First-principles data

SnSe (tin selenide) [P6₃mc]
functional: BEEF-vdW
remark: doubtful: it relaxed to a cell whose proportions differ from the given one's by over 8%
V/N: 33.1 Å3/atom
measured: SnSe (Fm-3m): volume = 27.27 Å³/atom (diffraction)